Simulation summary

PbMgSSe (space group Pmm2, No. 25)
functional: DFT-PBEsol
average volume per atom: 25 Å^3/atom

Hf$_3$MoNb$_2$N$_6$ (space group P$\bar{3}$m1, No. 164)
functional: MACE-MPA-0 (machine-learned potential)
average volume per atom: 11 Å^3/atom

FeCoNi$_2$ (space group R$\bar{3}$m, No. 166)
functional: EAM (force field)
average volume per atom: 11 Å^3/atom

Sb$_2$Se$_3$ (space group Pnma, No. 62), uniaxial strain ∥ [001]: -3%
functional: PBE+D3(BJ)
average volume per atom: 26 Å^3/atom
observed: unstrained Sb2Se3 (Pnma): volume = 27.09 Å³/atom (diffraction)

HfTiN2 (space group P-6m2)
functional: DFT-r2SCAN
average volume per atom: 11 Å^3/atom

anti-rutile Ti$_2$N, under biaxial strain of -1.6% in the (001) plane
functional: DFT-PBE
average volume per atom: 12 Å^3/atom
observed: unstrained Ti2N (P42/mnm): volume = 12.37 Å³/atom (diffraction)

Ba4GeBr4 (space group P-43m)
functional: PET-OMat-S (machine-learned potential)
average volume per atom: 49 Å^3/atom

Ta$_2$O$_5$ (space group Cmmm, No. 65), uniaxial strain ∥ [010]: +1.5%
functional: DFT-PBEsol
average volume per atom: 14 Å^3/atom
observed: unstrained Ta2O5 (Pmmm): volume = 12.73 Å³/atom (diffraction)